LDA+SOC gives cubic Ta2WIr (space group Fm-3m, cubic) a calculated E_gap of 0.00 eV.

HSE06 hybrid DFT gives CoC2N2S2 (space group C2/m) a calculated E_gap of 2.77 eV. Measurements on it find a band gap of 3.2 eV (powder, diffuse reflectance).

r2SCAN meta-GGA gives tetragonal MgHf2Rh (space group P4mm, tetragonal) (at a pressure of 6 GPa) a calculated E_gap of 0.00 eV.

SCAN predicts that tetragonal Sc2AuIn (space group P4/mmm, tetragonal) (at a pressure of 2 GPa) has a calculated E_gap of 0.00 eV.